Calculated properties

In4GaAs2P3 (I-4m2, No. 119) by DFT (r2SCAN) -> average electron effective mass 0.05 m0
Pb3ZrRu2O9 (Cmmm, No. 65) by DFT (LDA) -> total magnetic moment per atom 0.2 μB per atom
rock-salt AlP (Fm-3m, No. 225) by WC -> longitudinal sound speed in the polycrystalline material 7.631 km s⁻¹, shear sound speed (polycrystalline) 4.076 km s⁻¹, Debye temperature (elastic) 537.4 K [observed: AlP (F-43m): Debye temperature 687 K (300 K)]
Li2VNbO6 (P4/m, No. 83) by DFT-PBEsol -> orientationally averaged effective hole mass (harmonic average) 1.780 m0
ordered W0.5Mo0.5Sb (P-6m2, No. 187) by DFT-PBE -> heat of formation 0.5 eV atom⁻¹
Al4Zr2C5 (R-3m, No. 166), under biaxial strain of +1.5% in the (0001) plane, other dimensions fixed by DFT (r2SCAN) -> DOS within ~0.4 eV of EF 0.150 states/eV per atom, E_strain 8.285 meV atom⁻¹, mean in-plane stress σ∥ (positive = tensile) 7.191 GPa
SnP2 (P21/m, No. 11) by PBE+D3(BJ) -> avg. NN distance at the Sn site (8 neighbors) 3.063 Å
hexagonal Laves phase HfAl2, under biaxial strain of +3% in the (0001) plane, other dimensions fixed by DFT-PBEsol (remark: doubtful: the average over energy may be far from the value at the Fermi level itself, and can even change the other way) -> DOS within ~0.4 eV of EF 0.407 states/eV per atom
hexagonal Na3Sb (P63/mmc, No. 194), +1.5% biaxial strain parallel to (0001) by DFT-PBEsol -> lowest optical phonon frequency at Γ (imaginary shown as negative) 45.22 cm-1
TaNbN2 (Pmc21) by DFT-PBE -> lattice parameter a 3.204 Å, unit-cell edge length b 5.726 Å, c-axis length 5.678 Å, mass per unit volume 9.623 g/cm^3, average distance from each atom to its closest neighbor 2.054 Å
CdI2-type TiTe2, under biaxial strain of +3% in the (0001) plane, other dimensions fixed by PBE+D3(BJ) -> DOS within ~0.2 eV of EF 0.476 states/eV per atom, Fermi velocity averaged over the Fermi surface 3.979 10⁵ m/s, E_strain 15.11 meV atom⁻¹, mean in-plane stress σ∥ (positive = tensile) 2.964 GPa
YGaAl2N4 (C2/m, No. 12), +0.5% uniaxial strain parallel to [100] by DFT-PBEsol -> volume per atom 10 Å³ per atom
Sn2Si3GeSb8 (Pm, No. 6) by DFT-PBEsol -> volume per atom 30 Å³ per atom
NbW2Mo3C6 (P3m1), +3% uniaxial strain along [11-20] by revTPSS -> DOS within ~0.4 eV of EF 0.289 states/eV per atom
SnGeTi4O12 (C2, No. 5) by SevenNet-0 (machine-learned potential) (remark: without LO-TO splitting) -> ω_max(Γ) 939 cm-1
MgNb2 (P63/mmc, No. 194) by MACE-MPA-0 (machine-learned potential) -> heat of formation 0.3 eV atom⁻¹
MoSiC2 (P63mc, No. 186) by r²SCAN+D3(BJ) -> lowest optical phonon frequency at Γ (imaginary shown as negative) 84.54 cm-1
B1 BaO by DFT-PBE -> average electron effective mass 0.49 m0 [observed: BaO (phase not stated): electron mass 0.86 m_e (500 to 700 K, polaron, Hall mobility)]
anti-K2NiF4-type Ca4P2O, +2.25% biaxial strain parallel to (110) by DFT (LDA) (remark: doubtful) -> static εr 37
As2O3 (P-3m1, No. 164) by PBE+D3(BJ) -> average electron effective mass 0.29 m0
Sb4S3SeTe2, nanosheet, uniaxially strained by +4% along a shortest lattice vector, transverse dimensions unchanged by PET-OMat-S (machine-learned potential) -> lowest optical phonon frequency at Γ (imaginary shown as negative) -57.79 cm-1
InN (F-43m, No. 216) by PBE+D3(BJ) -> GH 51.30 GPa, Young's modulus E in the Hill approximation 135.8 GPa, E − EWZ 9.48 meV atom⁻¹, Poisson's ratio (Voigt–Reuss–Hill average) 0.323, Vickers hardness (empirical model) 7.746 GPa, longitudinal sound speed in the polycrystalline material 5.381 km s⁻¹ [observed: InN (P63mc): Vickers hardness 11.2 GPa]
K2PdF4 (I4/mmm, No. 139), -2% biaxial strain parallel to (001) by DFT-PBE -> volume per atom 18 Å³ per atom
Fe2PtCo (I4/mmm, No. 139) by DFT-PBEsol -> DOS within ~0.2 eV of EF 1.032 states/eV per atom, Fermi velocity averaged over the Fermi surface 3.187 10⁵ m/s, spin polarization ratio near the Fermi energy -39.45 %, largest atomic spin magnetic moment 2.632 μ_B
FePd (R-3m) by revPBE -> DOS within ~0.2 eV of EF 0.905 states/eV per atom, Fermi velocity averaged over the Fermi surface 3.731 10⁵ m/s, spin polarization ratio near the Fermi energy -68.85 %, largest atomic spin magnetic moment 2.985 μ_B [observed: FePd (P4/mmm): ordered moment 3.01 μB (for Fe, extrapolated from room temperature to 0 K, by neutron diffraction)]
AlN (F-43m, No. 216), -2% biaxial strain parallel to (111) by PW91 -> static εr 8 [observed: AlN (F-43m): static permittivity 8.07 (film, from the ellipsometric dielectric function)]
ordered Hf0.5Zr0.5O2 (P-4m2, No. 115), +1.2% biaxial strain parallel to (001) by DFT-PBE -> E_strain 5.281 meV atom⁻¹, mean in-plane stress σ∥ (positive = tensile) 6.272 GPa
α-quartz SiO2 (P3221, No. 154) by DFT (r2SCAN) -> computed bandgap 6.2 eV [observed: band gap 8.6 eV (XPS valence edge plus core-level electron energy loss onset)]
Cr2ZrTiN4 (Pmm2, No. 25) by DFT-PBEsol -> volume per atom 10 Å³ per atom
CrGaS2Br2, nanosheet by hybrid DFT (HSE06) (remark: doubtful) -> ionization potential 6.8 eV
MgCd2CoO4 (P3m1, No. 156) by MACE-MPA-0 (machine-learned potential) (remark: not the ground state) -> volume per atom 14 Å³ per atom
Li3Cr2Zn3 (P4mm) by DFT (LDA) (remark: doubtful: it includes the strain energy of another functional's geometry) -> heat of formation 0.4 eV atom⁻¹